Crystal & Space group & Case & Functional & Cell volume per atom [Å³/atom] & lab value \\
\hline
Sr₃Ca₂O₅ & Immm, no. 71 & - & r2SCAN & 15.8 & - \\
ScTi₃O₆ & C2/c, no. 15 & - & r2SCAN+U & 11.3 & - \\
MoB₂O₆ & P1, no. 1 & - & r2SCAN & 12.3 & - \\
MnSi & P4/mmm, no. 123 & - & r2SCAN & 11.8 & MnSi (P213): volume 11.82 Å³/atom (diffraction) \\
ScNb3B8 & P6/mmm & - & r2SCAN & 9.3 & - \\
CdAl₃Sb₅ & P1, no. 1 & - & r2SCAN+rVV10 & 27.0 & - \\
PmUSn₃ & Pmmn, no. 59 & - & r2SCAN & 27.9 & - \\
Pd₂Ir₂S₅ & Pbcn, no. 60 & - & r2SCAN+rVV10 & 17.1 & - \\
CaFeIn₃O₄ & Cm, no. 8 & - & r2SCAN & 14.2 & - \\
Rb₄Ba₆Ni₅Ir₅O₃₀ & R3̄m, no. 166 & - & r2SCAN & 13.8 & - \\
IrTe₃ & P3̄1m, no. 162 & - & r2SCAN+rVV10 & 27.4 & - \\
Pd₁₁Ag₃Si₆ & Pmc2₁, no. 26 & non-spin-polarized & r2SCAN & 14.7 & - \\
Be₂C & P6₃mc, no. 186 & - & r2SCANh & 6.7 & Be2C (Fm-3m): volume 6.77 Å³/atom (diffraction) \\
Ta3Sb4 & C2/m & - & r2SCAN+rVV10 & 22.1 & - \\
Mn₂Ir₃Al₂ & I4/mmm, no. 139 & - & r2SCAN & 13.7 & - \\
Fe₃InO₆ & Ia3̄, no. 206 & - & r2SCAN+U & 11.1 & - \\
VRu₃ & Pm3̄m, no. 221 & - & r2SCAN & 13.4 & - \\
BaSiBi & P1, no. 1 & - & r2SCAN & 36.1 & - \\
Y₅Si₂ & C2/m, no. 12 & - & r2SCAN & 30.9 & - \\
hexagonal CaAl₂O₄ & - & - & r2SCAN & 12.8 & CaAl2O4 (P21/c): volume 12.76 Å³/atom (diffraction) \\
Sr₂LaCoO₅ & Pmma, no. 51 & - & r2SCAN+U & 13.9 & - \\
CoAlB4 & Cmmm & - & r2SCAN & 8.1 & - \\
IrTa₂O₇ & Pnma, no. 62 & - & r2SCAN+rVV10 & 11.5 & - \\
Cu₄Si₃ & R3̄m, no. 166 & - & r2SCAN & 14.4 & - \\